Computed values

DFT (PBEsol) predicts that TiSi3C3Sn (P3m1) has a mean density of states in a window of roughly ±0.2 eV centred on EF of 0.364 states/eV per atom, a spin polarisation near the Fermi level of 33.88 % and a max. atomic spin moment ms of 0.334 μ_B.
DFT (PBEsol) gives FeCo9 (P-6m2, hexagonal) a mean density of states in a window of roughly ±0.2 eV centred on EF of 0.946 states/eV per atom, a spin polarisation near the Fermi level of -58.88 % and a max. atomic spin moment ms of 2.321 μ_B.
LAK gives SnPbGe2 (P-4m2, tetragonal) a mean density of states in a window of roughly ±0.2 eV centred on EF of 0.085 states/eV per atom.
DFT (PBE) gives Ta3W2C5 (C2/m) (-4.5% biaxial strain in the (001) plane, other dimensions held) a mean density of states in a window of roughly ±0.2 eV centred on EF of 0.332 states/eV per atom.
DFT (r2SCAN) predicts that cobalt (Fm-3m, cubic) has a mean density of states in a window of roughly ±0.2 eV centred on EF of 0.646 states/eV per atom, a ⟨vF⟩ of 5.410 10⁵ m/s, a spin polarisation near the Fermi level of -60.57 %, a Voigt–Reuss–Hill shear modulus of 108.6 GPa, a Young's modulus E in the Hill approximation of 278.5 GPa and a single-crystal elastic constant C11 of 287.9 GPa. Experiment gives it a Young's modulus of 199.7 GPa (β (fcc), 298 K) and a C11 of 225 GPa (298 K). Experiment gives Co (P63/mmc) a shear modulus of 77.47 GPa (polycrystal, averaged literature data, extrapolated to 0 K with empirical linear temperature law).
rev-vdW-DF2 predicts that ordered CoNiAs1.5P0.5 (Pmm2, orthorhombic) (at 20 GPa) has a mean density of states in a window of roughly ±0.2 eV centred on EF of 0.539 states/eV per atom.
DFT (PBE) predicts that Hf3Zr4Sn (Pmm2, orthorhombic) (+3% uniaxial strain along [001]) has a mean density of states in a window of roughly ±0.2 eV centred on EF of 0.988 states/eV per atom, a total energy per atom referenced to zero strain of 6.872 meV per atom and a longitudinal stress in uniaxial tension (+) or compression (−) of 3.113 GPa.
DFT (PBE) predicts that Pb2NbSnO6 (P4/mmm, tetragonal) has a mean density of states in a window of roughly ±0.2 eV centred on EF of 0.299 states/eV per atom.
DFT (PBEsol) gives ordered Hf0.8Zr0.2N (R-3m, rhombohedral) (at 6 GPa) a mean density of states in a window of roughly ±0.2 eV centred on EF of 0.295 states/eV per atom.
DFT (PBEsol) predicts that a 2D form of Ni2AsI has a mean density of states in a window of roughly ±0.2 eV centred on EF of 1.366 states/eV per atom, a spin polarisation near the Fermi level of -10.94 % and a max. atomic spin moment ms of 0.383 μ_B.
DFT (PBE) gives HfZr4N5 (I4/m) (-1% uniaxial strain along [001]) a mean density of states in a window of roughly ±0.2 eV centred on EF of 0.314 states/eV per atom.
WC gives zirconium mononitride (P63/mmc, hexagonal) a mean density of states in a window of roughly ±0.2 eV centred on EF of 0.347 states/eV per atom and a ⟨vF⟩ of 5.644 10⁵ m/s.